Simulation summary

Within WC, Pb1 S1 Sn1 Te1 (P2_1/m) is found to have a V/N of 29 Å³/atom. Co4 Ge4 Ta3 (Immm) was studied in DFT (PBEsol), where its formation energy from the elements equals -0.4 eV/atom. Within TASK, CaSn2Te3 (Immm) is found to have a hole effective mass (harmonic mean over directions) of 0.133 m0. triclinic disilver dimolybdate (-2% biaxial strain in the (100) plane) was studied in r2SCAN+rVV10, where its strain-induced change in total energy equals 3.036 meV/atom and its average in-plane stress (tensile positive) equals -1.793 GPa. Within r2SCAN meta-GGA, Pd6CoAl2 (Fmmm) (remark: not the ground state) is found to have a formation energy from the elements of -0.6 eV/atom. Ac2 Fe1 Na1 O6 (Fm-3m) was studied in optB88-vdW (remark: not the ground state), where its me* equals 1.13 m0. Within RPA@r2SCAN, Hf1 N3 Nb1 Ti1 (P3m1) is found to have a formation energy from the elements of -1.5 eV/atom. Cd1 Mg1 O4 Zn2 (R3m) was studied in DFT (PBEsol), where its V/N equals 13 Å³/atom. Within HSE06@PBE, CsCdAs3O6 (R3) is found to have a theoretical lowest direct bandgap of 3.934 eV. GePbC2 (P3m1) (at 4 GPa) was studied in DFT-LDA, where its V/N equals 14 Å³/atom. Within DFT (PBEsol), K1 Na1 Rb1 Sb1 (P6_3mc) (remark: without LO-TO splitting) is found to have an ω_max(Γ) of 148 cm^-1. F6 N1 O2 Sb1 (Cmmm) (at 2 GPa) was studied in rev-vdW-DF2 (remark: doubtful: two programs disagree under rev-vdW-DF2), where its V/N equals 12 Å³/atom. Within BLYP, Bi5 In1 Sr2 (I4/mmm) (started as Fmmm) is found to have a DOS within ~0.2 eV of EF of 0.613 states/eV per atom and an energy difference ΔE with respect to the I4/mmm phase of 0.00 meV/atom. Within SCAN, Cd1 Co1 F5 (Immm) (spins ferromagnetic) is found to have a magnetization M of 0.6 Bohr magnetons per atom. Within LDA (VWN), CsLaS2 (R-3m) (+1.6% biaxial strain in the (11-20) plane) is found to have a hole effective mass (harmonic mean over directions) of 0.814 m0. Cd3 Se3 Te2 Zn2 (Cm) was studied in r2SCAN meta-GGA, where its formation energy from the elements equals -0.7 eV/atom. Within HSE06 hybrid DFT, Al1 As3 Ga5 N3 (P3m1) (+1.2% biaxial strain in the (0001) plane) is found to have a DOS within ~0.4 eV of EF of 0.066 states/eV per atom. Hf2 S2 Se8 Sn3 (P3m1) was studied in r2SCAN+D3(BJ), where its V/N equals 25 Å³/atom. Hf1 N4 V1 Zr2 (C2) was studied in r2SCAN meta-GGA, where its magnetization M equals 0.3 Bohr magnetons per atom. C1 Ga1 Mo1 V1 (P-3m1) was studied in HSE06 hybrid DFT, where its DOS within ~0.2 eV of EF equals 0.316 states/eV per atom. La5Si2O12 (C2/m) was studied in r2SCAN meta-GGA, where its Si-site bond length averaged over the 6 nearest neighbours equals 1.840 Å. Within DFT (PBEsol), Mn1 Ru2 Sb1 (Fm-3m) is found to have a DOS within ~0.2 eV of EF of 0.663 states/eV per atom, a mean magnitude of the group velocity on the Fermi surface of 2.779 10⁵ m/s, a spin polarization ratio near the Fermi energy of 95.41 %, a Hill shear modulus of 102.4 GPa, a Young's modulus (Voigt–Reuss–Hill average) of 267.1 GPa and a C11 of 327.2 GPa. Within PET-OMAD-S (machine-learned potential), copper(I) tetrathiophosphate (P-43m) is found to have a V/N of 17 Å³/atom. When Cu3PS4 (Pmn21) is measured, the volume is 17.52 Å³/atom (diffraction). Within PET-MAD-S 1.6 (machine-learned potential), Na2MgGeS4 (I-42m) is found to have a V/N of 21 Å³/atom.